CaNiGa2 (Cmcm): calculated and measured properties

Volume. Measurements give 18.29 Å³/atom (293 K, diffraction). Calculations give 18.26 Å³/atom with SevenNet-l3i5 (machine-learned potential), 17.96 Å³/atom with r²SCAN, 17.48 Å³/atom with GGA-PBEsol, 18.4 Å³/atom with GGA-PBE, 18.13 Å³/atom with MACE-MPA-0 (machine-learned potential), 17.68 Å³/atom with r²SCAN+rVV10 and 18.25 Å³/atom with SevenNet-0 (machine-learned potential).